Simulation summary

Calculations on ordered InSb₀.₅As₀.₅ (P3m1, #156) with r2SCAN (remark: without LO-TO splitting) yield a highest phonon wavenumber at q = 0 (without LO–TO splitting) of 211 cm⁻¹.
Calculations on Ca1 Mn2 Sb2 (P3̄m1, #164) (under an applied pressure of 4 GPa) with HSEsol yield a maximum spin magnetic moment on a single atom of 4.215 μB. When Ca1 Mn2 Sb2 (trigonal CaAl2Si2-type, P-3m1) at ambient pressure is measured, the ordered moment is 2.8 μB (for Mn, neutron diffraction).